Computed values

Q: What does revPBE give for Sr(NO$_{3}$)$_{2}$ (strontium nitrate) [Pa$\bar{3}$, No. 205]?
A: The electronic permittivity is 2.37.
In the lab, it shows an electronic permittivity of 2.46.

Task: estimate the r2SCANh result for CdNa$_{2}$Ge$_{2}$S$_{6}$ [Cc, No. 9].
Answer: lattice constant a 7.340 Å, lattice constant b 12.674 Å, lattice constant c 11.638 Å and cell angle β 98.73 degrees

Q: What does revTPSS give for rock-salt PbSe [Fm-3m]?
A: The isotropic shear modulus is 27.7 GPa, the isotropic Young's modulus is 70.4 GPa, the isotropic Poisson's ratio is 0.270, the elastic constant C11 is 132 GPa, the elastic constant C12 is 10.8 GPa and the elastic constant C13 is 10.8 GPa.
Measurements on it find a shear modulus of 25.3 GPa (rock salt, ultrasonic sound velocity), a Young's modulus of 65.2 GPa (300 K, ultrasonic pulse-echo), a Poisson's ratio of 0.27 (polycrystal, PECS sintered), a C11 of 124 GPa (cubic) and a C12 of 19.3 GPa (300 K).

Q: What does HSE06 give for pyrochlore lanthanum hafnate?
A: The theoretical least direct gap is 5.95 eV.

Q: What does r2SCAN give for LaCsP$_{4}$O$_{12}$ [P2$_{1}$, No. 4]?
A: The cohesive energy is 5.57 eV per atom.

Task: estimate the r2SCAN+D3 result for cubic BaSnO3 [Pm-3m] (remark: of the electrons alone, at long wavelengths).
Answer: refractive index 2.08 and birefringence 0.000
When it is measured, the refractive index is 2.07.

Task: estimate the vdW-DF3-opt2 result for pyrochlore lanthanum zirconate.
Answer: lattice constant a 10.792 Å
In the lab, La2Zr2O7 (Fd-3m) shows a = 10.793 Å (298 K).

Q: What does MS2 give for Sm$_{2}$O$_{3}$ (samarium oxide) [C2/m, No. 12]?
A: The formation energy is -3.47 eV per atom.
Measurements on it find a formation enthalpy of -1815 kJ/mol (B-type (monoclinic), 298.15 K, combustion calorimetry).

Task: estimate the rev-vdW-DF2 result for KLuW2O8 [C2/c].
Answer: longitudinal speed of sound 4.46 km/s, transverse speed of sound 2.22 km/s and Debye temperature 309 K
In the lab, it shows a Debye temperature of 303 K (calorimetric, T^3 term of the low-temperature heat capacity).

Q: What does HSE06 give for alpha-copper(I) azide (r2SCAN-optimized structure)?
A: The theoretical band gap is 2.35 eV.
When CuN3 (I41/a) is measured, the band gap is 4.17 eV.

Task: estimate the r2SCAN result for WOCl$_{4}$ (tungsten oxytetrachloride) [I4, No. 79].
Answer: lattice constant c 3.922 Å
Experimentally, WOCl4 (I4) has a = 8.463, c = 3.989 Å (tetragonal, X-ray powder diffraction).

Q: What does LDA give for alpha-GeSe [Pnma]?
A: The formation energy is -0.22 eV per atom.
Experimentally, GeSe (Pnma) has a formation enthalpy of -50.3 kJ/mol (298.15 K, fluorine combustion calorimetry).

Task: estimate the rev-vdW-DF2 result for Zn$_{2}$MoO$_{7}$Te [P2$_{1}$, No. 4].
Answer: volume 14.3 Å³ per atom
Experimentally, it has a volume of 14.14 Å³/atom (293 K, diffraction).

Q: What does r2SCAN give for wolframite-type nickel tungstate?
A: The lattice constant a is 4.581 Å, the lattice constant b is 5.665 Å and the lattice constant c is 4.905 Å.
In the lab, NiWO4 (P2/c) shows a = 4.599, b = 5.661, c = 4.907 Å (powder, on the paper's own axes).

Task: estimate the BEEF-vdW, with its ensemble's spread result for orthorhombic palladium monogermanide.
Answer: formation energy -0.39 eV per atom

Task: estimate the B3LYP result for inverse spinel copper ferrite [Imma, No. 74].
Answer: theoretical band gap 2.49 eV

Task: estimate the BEEF-vdW result for kesterite CZTS.
Answer: volume 20.9 Å³ per atom
Experiment gives it a volume of 20.02 Å³/atom (293 K, diffraction).

Task: estimate the r2SCAN result for scheelite-type calcium tungstate.
Answer: formation energy -2.86 eV per atom
Measurements on it find a formation enthalpy of -381.5 kcal/mol (298 K, hydrogen reduction equilibrium).

Q: What does vdW-DF2 give for Au$_{2}$Lu [I4/mmm, No. 139]?
A: The formation energy is -0.89 eV per atom.

Q: What does r2SCAN+rVV10, corrected for spin-orbit coupling give for fluorite-type mercuric fluoride?
A: The theoretical band gap is 1.00 eV.

Q: What does HSE06+D3 give for InTiPd$_{2}$ [Fm$\bar{3}$m, No. 225]?
A: The formation energy is -0.74 eV per atom.

Q: What does HSE06 give for PbO (lead(II) oxide) [P4/nmm, No. 129]?
A: The formation energy is -1.05 eV per atom.
As measured, it has a formation enthalpy of -217.3 kJ/mol (litharge, 298 K).

Q: What does evGW0 give for zinc-blende boron phosphide [F$\bar{4}$3m, No. 216] (r2SCAN-optimized structure)?
A: The theoretical band gap is 2.22 eV.
Experimentally, it has a band gap of 2.0 eV (300 K).

Q: What does r2SCAN+rVV10 with independent particles and HSE06's gap give for AgInTe$_{2}$ (silver indium telluride) [I$\bar{4}$2d, No. 122] (based on the r²SCAN-rVV10 crystal structure)?
A: The electronic permittivity is 9.04.
As measured, AgInTe2 (I-42d) has an electronic permittivity of 11.9 (298 K).